DFT results

DFT (LDA) run on β-Si3N4 [P63/m] finished: cell volume per atom = 10 A^3/atom [expt.: volume 10.42 Å³/atom (diffraction)]
DFT-PBEsol run on rhombohedral VMnO3 [R3c, rhombohedral] (remark: doubtful: two programs disagree under PBEsol) finished: cell volume per atom = 10 A^3/atom